First-principles data

NbMo2Se4Te2 (P-6m2), -0.8% uniaxial strain along [11-20] | HSE06+D3(BJ) | calculated energy gap 0.0 eV
WNiCoCu (F-43m) | PBEsol+SOC (remark: doubtful) | average DOS within approximately ±0.2 eV of the Fermi level 1.052 states/eV per atom | maximum site-projected spin moment 0.377 Bohr magnetons
LaNa<sub>2</sub>BiS<sub>4</sub> (P-1) | DFT-PBEsol | average volume per atom 24 Å³ per atom
In2AlGa3Se6 (P-1), P-1 order with 40% unlike pairs | GW (G0W0@PBEsol) | calculated energy gap 1.5 eV
CaV2O6 (C2/m), -1.5% uniaxial strain along [010] | DFT-PBEsol | strain energy E<sub>s</sub> 1.297 meV/atom | applied uniaxial stress (σ > 0 for tension) -2.069 GPa
BaVO<sub>3</sub> (P2<sub>1</sub>/m) | DFT-r2SCAN | average volume per atom 17 Å³ per atom
Ba4Ta2O9 (P63/m) | DFT-r2SCAN | CBM effective mass 0.96 m0
Ti<sub>2</sub>Co<sub>8</sub>Zn<sub>3</sub>InGa<sub>2</sub> (I4/mmm), in the unit cell of Ti<sub>2</sub>Rh<sub>8</sub>Zn<sub>3</sub>InGa<sub>2</sub> | DFT-r2SCAN | R at 589 nm 55.56 % | n(589 nm) 3.413 | optical extinction coefficient at a wavelength of 589 nm 3.353 | n(193 nm) 1.538 | optical extinction coefficient at a wavelength of 193 nm 2.149
In<sub>3</sub>AuAl<sub>3</sub>Ge<sub>2</sub> (P-62m), +2.4% (10-10) biaxial strain | rev-vdW-DF2 | average DOS within approximately ±0.2 eV of the Fermi level 0.408 states/eV per atom
RuCo<sub>4</sub>NiGa<sub>2</sub> (R-3m) | PBEsol+DMFT | largest lasting magnetic moment of any d shell in the paramagnetic regime 0.849 Bohr magnetons | highest instantaneous on-site magnetic moment of the d electrons 1.646 Bohr magnetons | m*/m<sub>band</sub> 2.442
La<sub>2</sub>Ni<sub>2</sub>SnSiAs<sub>2</sub> (P4mm), +1% (001) biaxial strain | DFT-r2SCAN | out-of-plane strain ε<sub>⊥</sub> for the (001) orientation -0.882 %
PtPd<sub>3</sub>P (C2/m), +2% (001) biaxial strain | PET-MAD-S 1.6 (machine-learned potential) | strain energy E<sub>s</sub> 10.22 meV/atom | average in-plane normal stress (+ tensile, − compressive) 5.202 GPa
GeSi13 (Cm) | GLLB-SC | calculated energy gap 1.0 eV
In<sub>2</sub>TiCl<sub>6</sub> (P-3m1) | DFT-HSE06 | calculated minimum direct energy gap 2.398 eV
Ti3RuCoCu (I4/mmm), I4/mmm order with 100% unlike pairs | rev-vdW-DF2 | magnetic moment 0.1 μ_B/atom
Hf4NbC4 (I4/m), -2% biaxial strain in the (001) plane | DFT-r2SCAN | average volume per atom 13 Å³ per atom
Sn<sub>2</sub>SiSSe<sub>5</sub> (P3m1) | DFT-HSE06 | CBM effective mass 0.48 m0
CuCo<sub>5</sub> (Cmmm) | DFT-PBEsol | longitudinal wave velocity of the polycrystalline aggregate 6.224 km/s | polycrystalline transverse sound velocity 3.320 km/s | Debye temperature (elastic) 503.5 K
HgGeS (C2/m), in the unit cell of HgGeSe | DFT-PBEsol | mean distance to the closest neighbouring atom 2.630 angstrom | mean bond length between the S site and its 5 nearest neighbours 2.723 angstrom
Y<sub>3</sub>Pd<sub>3</sub>CdPb<sub>2</sub> (Amm2) | PET-OMat-S (machine-learned potential) | incompressibility 75 GPa
CTe2 (Pbcn) | DFT-PBEsol | calculated minimum direct energy gap 1.025 eV
La<sub>2</sub>GaAl<sub>2</sub>Sn (P-6m2) | DFT-r2SCAN | average DOS within approximately ±0.2 eV of the Fermi level 0.391 states/eV per atom
LaBiH<sub>2</sub>I<sub>4</sub> (C2/m) | PET-OMat-S+D3(BJ) (machine-learned potential) (remark: without LO-TO splitting) | top zone-centre optical mode 911 1/cm
Ga<sub>2</sub>SnI<sub>6</sub> (R3) | DFT (LDA) | calculated minimum direct energy gap 1.795 eV
CuPt<sub>2</sub>NiAl<sub>4</sub> (Cmmm) | DFT-r2SCAN | E<sub>f</sub> -0.7 eV per atom
TiNbW2Al12 (Pmmm), uniaxial [100] strain of +1.5%, laterally clamped | PET-OMAD-S (machine-learned potential) | strain energy E<sub>s</sub> 2.002 meV/atom | applied uniaxial stress (σ > 0 for tension) 2.779 GPa
SrAg<sub>2</sub>Se<sub>2</sub> (C2/c) | DFT-r2SCAN | hole effective mass (harmonic mean over directions) 0.593 m0
Ba<sub>5</sub>Mg<sub>6</sub> (P-6m2) | DFT-HSE06 | elastic tensor component C<sub>33</sub> 35.60 GPa | elastic tensor component C<sub>44</sub> 6.13 GPa | ν<sub>H</sub> 0.281 | longitudinal wave velocity of the polycrystalline aggregate 3.007 km/s | polycrystalline transverse sound velocity 1.660 km/s | Debye temperature (elastic) 159.8 K
Nb<sub>3</sub>WMo<sub>4</sub> (P4/mmm) | PBEsol+DMFT | largest lasting magnetic moment of any d shell in the paramagnetic regime 0.074 Bohr magnetons | highest instantaneous on-site magnetic moment of the d electrons 1.750 Bohr magnetons | m*/m<sub>band</sub> 1.083
YAlCO (R-3m), -2.4% [11-20] uniaxial strain | DFT-PBEsol | hole effective mass (harmonic mean over directions) 0.425 m0 | strain energy E<sub>s</sub> 6.721 meV/atom | applied uniaxial stress (σ > 0 for tension) -6.773 GPa
chalcopyrite copper aluminum selenide, -1% [001] uniaxial strain | DFT-PBEsol | calculated energy gap 1.0 eV; vs lab value: unstrained CuAlSe2 (I-42d): band gap 2.67 eV (295 K)
Ag<sub>3</sub>AuHg<sub>2</sub>O<sub>8</sub> (P-1), +1% [100] uniaxial strain | DFT-HSE06 | first-shell Hg bond distance (max.) 2.591 angstrom | average Poisson strain -0.338 %